Ni31Si in I4/mmm, #139 by r²SCAN => volume 10.5 Å³ per atom
Ca2ZnN2 in I4/mmm by HSE => volume 16.1 Å³ per atom [measured: volume = 16.26 Å³/atom (diffraction)]
Ca16LuBi31O64 in Cm by r2SCAN+rVV10 => volume 16.9 Å³ per atom
LiMgNbO4 in P4322 by r²SCAN => volume 11.2 Å³ per atom